Computed values

dicalcium nitride [No. 166]; DFT-r2SCAN; density of states within about 0.2 eV of the Fermi level 0.263 states/eV per atom; mean Fermi velocity 5.193 10⁵ m/s
ZrHfSnSrO₆ [No. 160]; DFT-PBE (remark: doubtful); hole mass (harmonic mean over directions) 1.273 m_e
VCa₂N₃ [No. 15], under biaxial strain of +0.75% in the (001) plane; DFT-PBEsol; volume 14 Å³/atom; vs measured: unstrained VCa2N3 (C2/c): volume = 14.09 Å³/atom (293 K, diffraction)
SnReS2Se2 [P3m1]; PET-OMat-S (machine-learned potential) (remark: doubtful: it includes the strain energy of another functional's geometry); energy of formation -0.1 eV/atom
NbTaC₂ [No. 123], uniaxial strain ∥ [110]: -0.75%; TPSS; volume 11 Å³/atom
Ta3NbC4 [Pm-3m], +1.6% biaxial strain in the (001) plane; DFT-PBE (remark: doubtful); energy relative to the unstrained cell 10.43 meV/atom
2H-cuprous aluminate; SevenNet-l3i5 (machine-learned potential); lowest optical phonon at the zone centre (negative if imaginary) 71.12 cm⁻¹
ZnW₆SiS₆ [No. 174]; PET-OMAD-S (machine-learned potential); volume 16 Å³/atom
ZrMo2O8, sheet; revPBE; ionization energy 8.7 eV
Ti₂CaSrO₆ [No. 63], under biaxial strain of -1.5% in the (010) plane; DFT-PBEsol; lattice constant a 7.575 Å; lattice constant b 7.824 Å; lattice constant c 7.602 Å; density 4.709 g/cm³; mean distance to the nearest neighbour 2.050 Å; shortest distance from Ti to its first shell of neighbours 1.937 Å
CaCNP [No. 160]; DFT-PBEsol; mean electron mass 1.09 m_e
SnCdMgO₃ [No. 156]; DFT-HSE06; theoretical band gap 0.9 eV
rock-salt zirconium mononitride; LDA (VWN); density of states within about 0.2 eV of the Fermi level 0.341 states/eV per atom; mean Fermi velocity 10.01 10⁵ m/s
Sn₂CuAgNi₄ [No. 123], uniaxial strain ∥ [100]: +0.5%; DFT-PBEsol; density of states within about 0.2 eV of the Fermi level 0.559 states/eV per atom; energy relative to the unstrained cell 0.001 meV/atom; uniaxial stress, positive in tension 0.027 GPa
NbScLaNaO₆ [No. 12], uniaxial strain ∥ [100]: +3%; DFT-PBE; theoretical band gap 3.0 eV
Ga2AlAs3 [Imm2], +2% biaxial strain in the (001) plane; PBE0@PBE; theoretical band gap 2.0 eV